DFT results

orthorhombic AgAu₂Co in Pmm2, (001) biaxial strain, ε = +1.5% by DFT (PBE) => lattice parameter a 2.825 Å, b 4.683 Å, unit cell dimension c 5.014 Å, crystallographic density D_x 14.04 g cm⁻³, mean nearest-neighbour (NN) spacing 2.821 Å, minimum first-shell distance around Ag 2.825 Å
orthorhombic Ga₂In₂SeTe₃ in Fmm2, +4.5% uniaxial strain parallel to [010] by DFT (PBE) => lattice parameter a 6.678 Å, b 12.50 Å, crystallographic density D_x 5.538 g cm⁻³, mean nearest-neighbour (NN) spacing 2.764 Å, minimum first-shell distance around Te 2.681 Å, maximum first-shell bond length around tellurium 2.687 Å
hcp nickel in P6₃/mmc, spin polarization neglected by DFT (PBEsol) => lattice parameter a 2.438 Å, unit cell dimension c 4.024 Å, crystallographic density D_x 9.415 g cm⁻³, mean nearest-neighbour (NN) spacing 2.438 Å; vs experimental value: Ni (Fm-3m): density = 8.902 g/cm³ (at STP); Ni (α, hcp, P63/mmc): a = 2.5, c = 4.09 Å
hexagonal EuBa₆F₁₂Cl₂ in P6̄ by PBE+U => lattice parameter a 10.64 Å, unit cell dimension c 4.189 Å; vs experimental value: a = 10.593, c = 4.164 Å (diffraction)
hexagonal ordered Ta₀.₄Nb₀.₆N in P6̄m2, (0001) biaxial strain, ε = +0.8% by DFT (PBEsol) => lattice parameter a 2.954 Å, unit cell dimension c 14.28 Å, crystallographic density D_x 10.94 g cm⁻³, mean nearest-neighbour (NN) spacing 2.222 Å, minimum first-shell distance around Nb 2.222 Å, maximum first-shell bond length around niobium 2.230 Å
monoclinic Rh₂NiF₈ in P2₁/c by PBE+U => lattice parameter a 5.770 Å, b 4.355 Å, unit cell dimension c 11.55 Å, lattice angle β of the conventional cell 108.0 deg
orthorhombic Al₄MnNd in Cmcm by DFT (PBE) => lattice parameter a 4.170 Å, b 16.17 Å, unit cell dimension c 6.651 Å
monoclinic ordered In₀.₅Ga₁.₅O₃ in Cm, -2% uniaxial strain parallel to [100] by DFT (PBE) => lattice parameter a 12.55 Å, b 3.196 Å, unit cell dimension c 6.046 Å, crystallographic density D_x 5.901 g cm⁻³, mean nearest-neighbour (NN) spacing 1.908 Å, minimum first-shell distance around O 1.844 Å
trigonal Ag₃CsO₂ in P3̄m1, (0001) biaxial strain, ε = +0.8% by DFT (PBE) => lattice parameter a 5.847 Å, unit cell dimension c 5.662 Å, crystallographic density D_x 4.838 g cm⁻³, mean nearest-neighbour (NN) spacing 2.363 Å, minimum first-shell distance around Cs 3.737 Å, maximum first-shell bond length around cesium 4.070 Å
tetragonal ordered Na₂S₀.₅Se₀.₅ in P4/mmm, (001) biaxial strain, ε = +1% by DFT (PBEsol) => lattice parameter a 4.731 Å, unit cell dimension c 6.597 Å, crystallographic density D_x 2.283 g cm⁻³, mean nearest-neighbour (NN) spacing 2.866 Å, minimum first-shell distance around Na 2.857 Å, maximum first-shell bond length around sodium 3.392 Å
orthorhombic TiGd₂N₃ in Immm, (100) biaxial strain, ε = -1% by DFT (PBEsol) => lattice parameter a 3.280 Å, b 4.669 Å, unit cell dimension c 9.899 Å, crystallographic density D_x 8.858 g cm⁻³, mean nearest-neighbour (NN) spacing 2.254 Å, minimum first-shell distance around Ti 2.179 Å
trigonal ordered Sn₁.₅Si₀.₅C in P3m1 by r2SCAN+rVV10 => lattice parameter a 3.251 Å, unit cell dimension c 12.29 Å, crystallographic density D_x 6.027 g cm⁻³, mean nearest-neighbour (NN) spacing 2.124 Å, minimum first-shell distance around C 1.485 Å, maximum first-shell bond length around carbon 1.485 Å
monoclinic PbSn₄Ge₃ in Pm by DFT (PBEsol) => lattice parameter a 6.313 Å, b 4.395 Å, unit cell dimension c 8.879 Å, crystallographic density D_x 6.066 g cm⁻³, mean nearest-neighbour (NN) spacing 2.620 Å, lattice angle β of the conventional cell 90.09 deg
tetragonal SnPb₃STe₃ in P4/mmm, (001) biaxial strain, ε = +0.5% by DFT (PBEsol) => lattice parameter a 4.464 Å, unit cell dimension c 12.55 Å, crystallographic density D_x 7.670 g cm⁻³, mean nearest-neighbour (NN) spacing 3.059 Å, minimum first-shell distance around Pb 2.948 Å, maximum first-shell bond length around lead 3.327 Å
rhombohedral PbSiCSn in R3m, under an applied pressure of 4.5 GPa by rev-vdW-DF2 => lattice parameter a 3.257 Å, unit cell dimension c 51.18 Å, crystallographic density D_x 7.757 g cm⁻³, mean nearest-neighbour (NN) spacing 2.346 Å, minimum first-shell distance around Si 1.822 Å, maximum first-shell bond length around silicon 1.961 Å
monoclinic ordered Zr₀.₂₅Ti₀.₇₅Si in Pm by DFT (PBEsol) => lattice parameter a 5.055 Å, b 3.660 Å, unit cell dimension c 6.595 Å, crystallographic density D_x 4.725 g cm⁻³, mean nearest-neighbour (NN) spacing 2.497 Å, lattice angle β of the conventional cell 90.66 deg
monoclinic ordered PdTe₀.₅Se₁.₅ in P2₁ by DFT (PBEsol) => lattice parameter a 6.257 Å, b 6.249 Å, unit cell dimension c 6.267 Å, crystallographic density D_x 7.825 g cm⁻³, mean nearest-neighbour (NN) spacing 2.562 Å, lattice angle β of the conventional cell 90.95 deg
trigonal Cu₃MoTi₂ in P3m1, under an applied pressure of 15 GPa by DFT (PBEsol) => lattice parameter a 2.587 Å, unit cell dimension c 13.15 Å, crystallographic density D_x 8.332 g cm⁻³, mean nearest-neighbour (NN) spacing 2.552 Å, avg. NN distance at the Mo site (12 neighbors) 2.666 Å
hexagonal Zr₅Ge₃ in P6₃/mcm, +1% uniaxial strain parallel to [0001] by DFT (PBEsol) => lattice parameter a 8.004 Å, unit cell dimension c 5.607 Å, crystallographic density D_x 7.195 g cm⁻³, mean nearest-neighbour (NN) spacing 2.753 Å, minimum first-shell distance around Ge 2.736 Å, maximum first-shell bond length around germanium 3.322 Å; vs experimental value: unstrained Zr5Ge3 (D8_8, P63/mcm): a = 8.01 Å; unstrained Zr5Ge3 (Mn5Si3 type, P63/mcm): density = 7.29 g/cm³ (x-ray density)
trigonal tellurium by PBE+D3(BJ) => lattice parameter a 4.314 Å, unit cell dimension c 5.968 Å, crystallographic density D_x 6.610 g cm⁻³, mean nearest-neighbour (NN) spacing 2.917 Å, minimum first-shell distance around Te 2.917 Å, maximum first-shell bond length around tellurium 2.917 Å; vs experimental value: a = 4.457, c = 5.929 Å (hexagonal (A8), 293 K), density = 6.24 g/cm³ (hexagonal-rhombohedral, metallic)
GaAlAs2 in P-4m2 by DFT (PBEsol) => lattice parameter a 4.015 Å, unit cell dimension c 11.32 Å, crystallographic density D_x 4.488 g cm⁻³, mean nearest-neighbour (NN) spacing 2.455 Å, minimum first-shell distance around Al 2.456 Å, maximum first-shell bond length around aluminum 2.459 Å
orthorhombic CuAuSb in Pmm2, (001) biaxial strain, ε = -0.5% by DFT (PBEsol) => lattice parameter a 4.031 Å, b 4.189 Å, unit cell dimension c 6.485 Å, crystallographic density D_x 11.59 g cm⁻³, mean nearest-neighbour (NN) spacing 2.673 Å, minimum first-shell distance around Au 2.624 Å
WGeSi in Cmcm, +0.8% uniaxial strain along [100] by DFT (LDA) => lattice parameter a 4.624 Å, b 7.953 Å, unit cell dimension c 4.580 Å, crystallographic density D_x 11.22 g cm⁻³, mean nearest-neighbour (NN) spacing 2.613 Å, minimum first-shell distance around W 2.617 Å
tetragonal SnZrPb₂O₆ in I4/m, under an applied pressure of 4 GPa by DFT (PBEsol) => lattice parameter a 5.698 Å, unit cell dimension c 8.247 Å, crystallographic density D_x 8.936 g cm⁻³, mean nearest-neighbour (NN) spacing 2.162 Å, minimum first-shell distance around O 2.048 Å, maximum first-shell bond length around oxygen 2.070 Å